Calculated properties

HfSnSe2Te2 (space group C2/m), +2% biaxial strain in the (100) plane; HSE06+D3(BJ); atomic volume 27 Å³ per atom
AuMgSe₄Zn₂ (space group I4̄2m), biaxially strained by +2.4% in the (001) plane; DFT-r2SCAN; perpendicular strain ε_⊥ along the (001) normal -3.136 %
MoW2Co (space group Ama2); DFT (LDA) (remark: doubtful); ΔH_mix relative to Mo₃Co (Pm3̄n) and W₃Co (Pm3̄n) 4.811 meV per atom
Ca2AlTaO6 (space group Fm-3m); HSEsol; computed E_g^dir 5.070 eV
K2In2As2O (space group C2/m); DFT-HSE06; mean K–neighbor distance (2 nearest neighbors) 2.984 Å
ordered BeSe₀.₄Te₀.₆ (space group I4̄m2); DFT-PBEsol; θ_D from elastic constants 368.5 K
B₂O₄SSeY₂ (space group Cm); r2SCAN+D3(BJ); highest Γ-point phonon frequency of the simulation cell 1508 cm^-1; ΔH_mix relative to YBO₂Se (Cmc21) and YBO₂S (Cmc21) 5.621 meV per atom
NbCoNiAl (space group F-43m), +2% uniaxial strain along [111]; WC; magnetization M 0.2 μB per atom
NO2 (space group Im-3), at 4 GPa; PET-MAD-S 1.6+D3(BJ) (machine-learned potential); atomic volume 11 Å³ per atom; vs expt.: NO2 (Im-3) at ambient pressure: volume = 12.94 Å³/atom (100 K, diffraction)
Be₂CaN₂ (space group I4/mcm); DFT-PBEsol; C33 124.6 GPa; C44 42.93 GPa; polycrystalline Poisson's ratio ν (Hill average) 0.262; longitudinal sound speed in the polycrystalline material 8.648 km/s; polycrystalline transverse sound velocity 4.914 km/s; θ_D from elastic constants 746.4 K
Al₃InP₂Sb₂ (space group Cm), biaxially strained by -1% in the (001) plane; r2SCAN+SOC; computed E_g^dir 1.336 eV
GeZr (space group Cmcm), biaxially strained by +3% in the (001) plane; DFT (LDA); wavenumber of the lowest-lying optical phonon at the Brillouin zone centre (negative if imaginary) 87.59 cm^-1